Simulation summary

Within LDA, orthorhombic Na4Li2PSb (Amm2, orthorhombic) is found to have an electron effective mass of 0.11 m_0.
Hf2Zn3Ga (Pmm2) was studied in HSE06, where its electronic DOS in a window of about ±0.2 eV centered on the Fermi energy equals 0.313 states/eV per atom.
In2Ga2As3Sb (Amm2) was studied in WC, where its cell volume per atom equals 26.9 A^3/atom.
trigonal InGa3P2Sb2 (P3m1, trigonal) (ε_biax = +3% in the (0001) plane) was studied in HSE06, where its electronic DOS in a window of about ±0.2 eV centered on the Fermi energy equals 0.026 states/eV per atom, its E_strain equals 19.69 meV per atom and its direction-averaged in-plane stress σip (positive for tension) equals 3.845 GPa.
hexagonal hafnium palladium germanide (HfPdGe) (P-6m2, hexagonal) was studied in r2SCAN, where its theoretical bandgap equals 0.00 eV.
monoclinic Ti2Ni3 intermetallic (C2/m, monoclinic) (same cell size and shape as Ti2Pt3) was studied in AM05+SOC, where its electronic DOS in a window of about ±0.2 eV centered on the Fermi energy equals 1.171 states/eV per atom.
Li4SrSb2 (R-3m) was studied in LDA, where its cell volume per atom equals 21.6 A^3/atom.
Within r2SCAN+D3(BJ), Na2TeO3 (P321) is found to have an electron effective mass of 1.07 m_0.
Within Hartree-Fock, orthorhombic ordered GaP0.2Sb0.8 (Imm2, orthorhombic) (same cell size and shape as In5PSb4) is found to have a theoretical direct band gap of 4.160 eV.
Within EAM (force field), hexagonal MoNi2 intermetallic (P6/mmm, hexagonal) is found to have an elastic constant C44 of 27.37 GPa, a Poisson's ratio (Voigt–Reuss–Hill average) of 0.334, a polycrystalline P-wave velocity of 4.652 km/s, a transverse wave speed cT in a polycrystalline solid of 2.321 km/s and a Debye temperature ΘD from the average sound velocity of 328.6 K.
Within r2SCAN+rVV10, tetragonal RhPt2Sn intermetallic (P4/mmm, tetragonal) is found to have an E_f of -0.41 eV per atom.
rhombohedral CdZn3S2Te2 (R3m, rhombohedral) was studied in r2SCAN, where its cell volume per atom equals 25.3 A^3/atom.
orthorhombic Al3P2Sb (Imm2, orthorhombic) was studied in PBEsol, where its cell volume per atom equals 23.0 A^3/atom.
Within PBEsol, hexagonal strontium silver phosphide (SrAgP) (P-6m2, hexagonal) is found to have a lowest zone-centre optic mode frequency (negative when imaginary) of 112.2 cm-1.
Within r2SCAN, monoclinic Au2InAlS2Se2 (C2, monoclinic) (ε_biax = -2% in the (010) plane) is found to have an E_strain of 4.348 meV per atom and a direction-averaged in-plane stress σip (positive for tension) of -1.441 GPa.
Fe3AlGe2 (Cmmm) was studied in r2SCAN, where its net spin moment equals 0.99 μB/atom.
Within PBEsol, tetragonal ZnGa3 intermetallic (I4/mmm, tetragonal) is found to have a volumetric mass density of 6.772 g/cm^3, an average nearest-neighbor distance of 2.846 Å, a lattice parameter along the a axis of 4.165 Å, a cell length c of 7.763 Å and an average nearest-neighbor distance at the 12-coordinate Ga site of 2.879 Å.
hexagonal tungsten monohydride (P63/mmc, hexagonal) (-4.5% biaxial (0001) strain at constant perpendicular cell length) was studied in MACE-MPA-0 (machine-learned potential), where its E_strain equals 93.90 meV per atom and its direction-averaged in-plane stress σip (positive for tension) equals -40.42 GPa.
Within HSE12, orthorhombic strontium copper sulfide (Sr2CuS3) (Immm, orthorhombic) (same cell size and shape as Ba2CuS3) is found to have an electronic DOS in a window of about ±0.2 eV centered on the Fermi energy of 0.093 states/eV per atom.
CdHgZnTe3 (P3m1) was studied in Stillinger-Weber (force field), where its elastic constant C44 equals 15.19 GPa, its Poisson's ratio (Voigt–Reuss–Hill average) equals 0.327, its polycrystalline P-wave velocity equals 3.274 km/s, its transverse wave speed cT in a polycrystalline solid equals 1.659 km/s and its Debye temperature ΘD from the average sound velocity equals 174.6 K.
Within r2SCAN, Sr3V2O8 (R-3m) (-1.2% biaxial strain in the (0001) plane) is found to have a lattice parameter along the a axis of 5.542 Å, a cell length c of 20.27 Å, a volumetric mass density of 4.552 g/cm^3, an average nearest-neighbor distance of 1.883 Å, a d_min(V–first shell) of 1.696 Å and a maximum first-shell V–neighbour separation r_max of 1.708 Å. In experiments on unstrained Sr3V2O8 (R-3m), a = 5.62, c = 20.113 Å (powder, 295 K, X-ray diffraction).
Within PET-MAD-S 1.6 (machine-learned potential), monoclinic niobium vanadium boride (NbVB8) (C2/m, monoclinic) is found to have a Hill shear modulus of 244.5 GPa, a Young's modulus E in the Hill approximation of 555.9 GPa, a highest Gamma-point phonon wavenumber of the calculated cell of 945.9 cm-1, a mixing enthalpy with respect to Immm VB4 and Immm NbB4 of 42.35 meV per atom, a Poisson's ratio (Voigt–Reuss–Hill average) of 0.137 and a polycrystalline P-wave velocity of 11.27 km/s.
rhombohedral Pb5SSe2Te2 (R3m, rhombohedral) was studied in HSE06, where its cell volume per atom equals 30.8 A^3/atom.
Within PBEsol, tetragonal yttrium zirconium lead antimonide (Y4Zr4Pb3Sb) (I4mm, tetragonal) is found to have an electronic DOS in a window of about ±0.4 eV centered on the Fermi energy of 0.842 states/eV per atom and a highest Gamma-point phonon wavenumber of the calculated cell of 213.5 cm-1.